Calculated properties

Crystal & Symmetry & Case & experiment & Theory & Result \\
\hline
CoMgF4 & Cmmm & - & - & SevenNet-0 (machine-learned potential) & bulk modulus 77 GPa \\
Na2Li2SSe & R3m & - & - & DFT-PBE & modulus of rigidity (Hill average) 11.51 GPa; isotropic Young's modulus in the Voigt–Reuss–Hill (VRH) scheme 30.71 GPa; elastic stiffness constant C$_{11}$ 44.48 GPa; elastic stiffness constant C$_{12}$ 22.93 GPa; elastic stiffness constant C$_{13}$ 24.52 GPa \\
W$_2$Se$_3$Te & - & 2D form & - & DFT-PBEsol & theoretical lowest direct band-gap energy E$_{dir}$ 1.399 eV \\
Ga2AlSbAs2 & P3m1 & - & - & PET-MAD-S 1.6 (machine-learned potential) & cell volume per atom 25.0 Å3/atom \\
orthorhombic FeCoNi$_2$ & No. 25 & (010)-plane biaxial strain: +0.8% & - & MEAM (force field) & strain energy per atom 1.296 meV per atom; mean biaxial stress (tension positive) 2.283 GPa \\
orthorhombic InAlPAs & No. 25 & in the unit cell of InAlPSb & - & PET-MAD-S 1.6 (machine-learned potential) & modulus of rigidity (Hill average) 33.53 GPa; isotropic Young's modulus in the Voigt–Reuss–Hill (VRH) scheme 79.53 GPa; ν$_{VRH}$ 0.186; longitudinal wave velocity of the polycrystalline aggregate 4.798 km/s; transverse sound velocity v$_t$ of the polycrystalline aggregate 2.980 km/s; Debye temperature derived from elastic moduli 325.1 K \\
tetragonal ZrTiO$_4$ & No. 119 & (001)-plane biaxial strain: -3% & unstrained ZrTiO4 (alloy, Pbcn): band gap 3.65 eV (diffuse reflectance at room temperature) & hybrid DFT (HSE06) & theoretical band gap 4.03 eV \\
orthorhombic GaAl$_3$P$_4$ & No. 25 & - & - & DFT-PBEsol & cell volume per atom 19.6 Å3/atom \\